Simulation summary

With DFT (r2SCAN), we obtain for ordered ZnSe0.125Te0.875 (Pmm2) (remark: doubtful) an extinction coefficient at 589 nm of 0.131 and an extinction coefficient at 193 nm of 2.225.
Calculations on the (001) surface of Fe5C2 (C2/c) (7.3 Å film) with hybrid DFT (HSE06) (remark: doubtful: it includes the strain energy of another functional's geometry) yield a surface energy of 1.82 J/m².
With DFT (r2SCAN), we obtain for Mo5Nb2Ti (I4/mmm) an energy of formation of -0.11 eV per atom.
With mBEEF, we obtain for VTiO4 (Pca2_1) (remark: doubtful: it includes the strain energy of another functional's geometry) an energy of formation of -2.95 eV per atom.
With r2SCAN+D3(BJ)-ATM, we obtain for a neutral W vacancy (Vac_W) in WV2 (I4/mmm) (supercell of 27 atoms, under vanadium-rich conditions) a defect formation energy of 3.40 eV.
Calculations on a neutral Al vacancy (V_Al) (site 4 of 7) in Al11Hf5 (P4mm) (supercell of 32 atoms, under hafnium-rich conditions) with DFT (PBEsol) yield a defect formation energy of 1.32 eV.
Calculations on Sn2BiSbSe6 (R3) with PET-OMAD-S+D3(BJ) (machine-learned potential) yield a shear modulus (Hill average) of 16.21 GPa, a Young's modulus (Hill average) of 42.59 GPa, a highest zone-centre vibration of the computed cell of 225.9 cm⁻¹, an energy of mixing from SnBiSe3 and SnSbSe3 in the R-3 structure of 0.186 meV/atom and a Poisson's ratio (Hill average) of 0.314.
With HISS+SOC, we obtain for a 2D form of HfP2O6F2 (P-3m1) (2-layer stack) a computed band gap of 7.87 eV.
Calculations on a neutral Au vacancy (V_Au) in AuK3Se2 (R-3c) (supercell of 24 atoms) with r2SCAN+D4 yield a net spin moment of the cell of 1 μB and a largest spin moment on one atom of 0.415 μB.
Calculations on the (001) surface plane of BaSiF6 (Fm-3m) (12.8-Å-thick slab) with SevenNet-0 (machine-learned potential) yield a surface energy of 0.28 J/m².
Calculations on the (001) surface plane of NiRh8 (I4/mmm) (5.6-Å-thick slab) with hybrid DFT (HSE06) yield a computed band gap of 0.00 eV.
With r2SCAN+rVV10, we obtain for a sheet of SnPS3 (R-3) (2 layers) an electron affinity of 4.08 eV.
Calculations on Cs2PtHgBr6 (I4/mmm) with PET-OMat-S (machine-learned potential) yield a shear modulus (Hill average) of 3.06 GPa, a Young's modulus (Hill average) of 8.40 GPa, an elastic constant C11 of 13.40 GPa, an elastic constant C12 of 12.51 GPa, an elastic constant C13 of 3.88 GPa and an elastic constant C33 of 33.75 GPa.
Calculations on a neutral Al vacancy (site 8 of 9) in Pt4NiCuAl9 (Cm) (45-atom cell) with vdW-DF2 yield a density of states within about 0.4 eV of the Fermi level of 0.445 states/eV per atom.
Calculations on Al replacing In (Al_In) in CuAl2-type In2Ag (site fraction 1/16) with DFT (PBEsol) (remark: doubtful) yield a density of states within about 0.4 eV of the Fermi level of 0.356 states/eV per atom.
Calculations on the (100) surface plane of In3Ni (P4_2/mnm) (6.8-Å-thick slab) with hybrid DFT (HSE06) yield a density of states within about 0.2 eV of the Fermi level of 0.541 states/eV per atom.
Calculations on ordered CuAlSe0.5Te1.5 (Cm) with DFT (r2SCAN) yield a mean electron mass of 0.18 electron masses.
With DFT (PBEsol), we obtain for Cu2ZnGeSe4 (I-4) a volume of 21.5 Å³ per atom. Measurements on Cu2ZnGeSe4 (I-42m) find a volume of 21.73 Å³/atom (diffraction).
With hybrid DFT (HSE06), we obtain for ZnAgPS4 (I-4) a computed smallest direct gap of 3.747 eV. As measured, ZnAgPS4 (Pna21) has a band gap of 2.76 eV (powder, optical gap).
With LAK, we obtain for a neutral O vacancy (V_O) in CaTeO4 (I4_1/a) (24 atoms per supercell, pure elements as reference) (remark: doubtful: it includes the strain energy of another functional's geometry) a defect formation energy of 1.51 eV.
Calculations on K replacing Ba (K_Ba) in La2BaS4 (I-42d) (site fraction 1/4) with WC (remark: doubtful) yield a net spin moment of the cell of 0.376 μB and a largest spin moment on one atom of 0.038 μB.
With DFT (r2SCAN), we obtain for the (010) surface plane of MoV3 (Immm) (12.8-Å-thick slab) a mean distance to the nearest neighbour of 2.542 Å, a distance between the film's outermost nuclei of 10.67 Å and a shortest distance between two atoms of 2.502 Å.
Calculations on the (110) surface of MoPtPd (Imm2) (11.2 Å film) with hybrid DFT (HSE06) yield a computed band gap of 0.00 eV.
Calculations on the (010) surface plane of GeO2 (Cc) (4.5-Å-thick slab) with DFT (PBEsol) yield an electron affinity of 4.73 eV.